Benchmark for CrCoGe (P63/mmc)

### Volume
| source | value | notes |
|---|---|---|
| DFT-PBEsol | 11.81 Å³/atom | calculated |
| SevenNet-l3i5 (machine-learned potential) | 12.39 Å³/atom | calculated |
| DFT-r2SCAN | 12.48 Å³/atom | calculated |
| DFT (LDA) | 11.4 Å³/atom | calculated |
| PET-OMat-S (machine-learned potential) | 12.17 Å³/atom | calculated |
| DFT-HSE06 | 13.12 Å³/atom | calculated |
| DFT-PBE | 12.52 Å³/atom | calculated |
| measured | 12.43 Å³/atom | 300 K, diffraction |

### Lattice constant c
| source | value | notes |
|---|---|---|
| DFT-r2SCAN | 5.301 Å | calculated |
| DFT-PBEsol | 4.999 Å | calculated |
| measured | 5.145 Å | 300 K, diffraction |

### Lattice constant a
| source | value | notes |
|---|---|---|
| DFT-PBEsol | 4.046 Å | calculated |
| DFT-r2SCAN | 4.05 Å | calculated |
| measured | 4.092 Å | 300 K, diffraction |